Simulation summary

At the r²SCAN level, PtAg (Fd-3m) shows an energy of formation of -0.1 eV per atom.
According to r2SCAN+rVV10, the (310) YPt3S4 surface (Pm-3n) has a surface energy of 1.0 J/m².
According to r²SCAN, cubic perovskite CsSnF3 has a density of 4.83 g/cm³, an energy above competing phases of 136 meV/atom and a cohesive energy of 3.89 eV/atom.
According to PBE barriers and bonds in kinetic Monte Carlo, Pd deposited on Rh(100) at 410 K and 0.2 ML/s has a log10 of the islands per cm² of 12.70 and a seed left bare at 1 ML of 18.3 %.
At the r²SCAN level, Si: the Si(001) surface with 1 As, 1 P and 4 H added, structure 19a564 shows an energy from the start of -0.73 eV.
At the r²SCAN level, the (100) AcCuAlSi2 surface (I4mm) shows a surface energy of 0.9 J/m².
At the r²SCAN level, the (111) surface of Ba2Pd2Al (Fdd2) shows a surface energy of 0.6 J/m².
According to GGA-PBE, AgCd4Te5 (Imm2) has a volume of 35 Å³ per atom.
According to r²SCAN, BaRhGa (P4/nmm) has a density of 6.27 g/cm³, an energy above competing phases of -23 meV/atom, a cohesive energy of 4.09 eV/atom and a states at Fermi level of 0.17 per eV per atom.
At the r²SCAN level, YScGaBr (P3m1) shows a net moment of 0.0 μB per atom.
At the r2SCAN+rVV10 level, Ir4Cd2B3 (P-3m1) shows an energy of formation of -0.1 eV per atom.
In experiments on BeSiN2 (Pna21), the volume is 8.36 Å³/atom (diffraction). At the r²SCAN level, orthorhombic BeSiN2 shows a volume of 8 Å³ per atom.
As measured, Cs3Sb2Cl9 (P-3m1) has an optical gap of 2.96 eV (powder, absorption edge). According to HSE, trigonal Cs3Sb2Cl9 (P-3m1) has a theoretical band gap of 2.9 eV.
According to GGA-PBEsol, In in Cu at 430 °C and +1.5 GPa (remark: positive pressure is hydrostatic tension) has a solute-vacancy binding energy of 0.277 eV and an exchange barrier of 0.384 eV.
At the HSE level, NaLuO2 (I4_1/amd) shows a theoretical least direct gap of 5.73 eV.
At the PBE-D3 level, the C2H4 adsorbate at the calcium center in the (001) surface of MgO strained by −2% shows a distance from the site of 3.01 Å.
According to HSE, ordered K0.5Li0.5O (P6_3/mmc) has a theoretical least direct gap of 3.47 eV.
At the r²SCAN level, BaRh (P6_3/mmc) shows a surface energy of the lowest termination of the easiest face of 0.45 J/m².
At the VASP (PBEsol) level, WSe2 containing 10^17.5 P atoms/cm³, grown at 1025 °C and anion richness 0.5 (0 = anion-poor, 1 = anion-rich) shows a log10 of the holes per cm³ of 17.12, an acceptor level of 0.129 eV and a supersaturation of -0.577 eV.
At the RPBE level, the (100) spinel CuRh2S4 surface (Fd-3m) shows an adsorption energy of H by RPBE of -0.35 eV.
At the r2SCAN+rVV10 level, the (10-10) CdSb2O6 surface (P-31c) shows an ionization potential of 6.5 eV.
According to r²SCAN, H at an interstitial site in Ru2BeSi (Fm-3m) has a binding energy of one added H atom of -0.76 eV, a volume that one added H atom takes up of 2.8 Å³ and a change of the cell's net moment with one H atom added of 0.00 μB.
According to r²SCAN, Fe3Pd2CuSb3 (Pm) has a volume of 17 Å³ per atom.
At the r²SCAN level, Mg3TeO6 (R3) shows an energy of formation of -2.3 eV per atom.